DFT results

DFT (PBEsol) gives HfW [No. 221] an enthalpy of formation of 0.2 eV per atom.
SevenNet-0 (machine-learned potential) gives tetragonal GeO₂ an enthalpy of formation of -1.7 eV per atom. Measurements on GeO2 (P42/mnm) find a formation enthalpy of -580.1 kJ/mol, or -2.004 eV/atom (298.15 K).
DFT (PBEsol) gives CuPt-ordered Ga₂AsSb an enthalpy of formation of -0.2 eV per atom.
rSCAN gives a two-dimensional crystal of ZrSSe [No. 156] (1-layer) (remark: doubtful: it includes the strain energy of another functional's geometry) an enthalpy of formation of -1.7 eV per atom.
DFT (PBEsol) predicts that ZrMoN₂ [No. 187] has an enthalpy of formation of -1.1 eV per atom.
DFT-LDA gives InI [Cmcm] an enthalpy of formation of -0.7 eV per atom. Experiment gives it a formation enthalpy of -27.8 kcal/mol (298 K).
revPBE+D3 gives K₃NaTe₂O₈ [No. 164] (remark: doubtful: it includes the strain energy of another functional's geometry) an enthalpy of formation of -1.5 eV per atom.
vdW-DF2 gives Pt₄Se₄TeS₃ [No. 156] (remark: doubtful: it includes the strain energy of another functional's geometry) an enthalpy of formation of -0.2 eV per atom.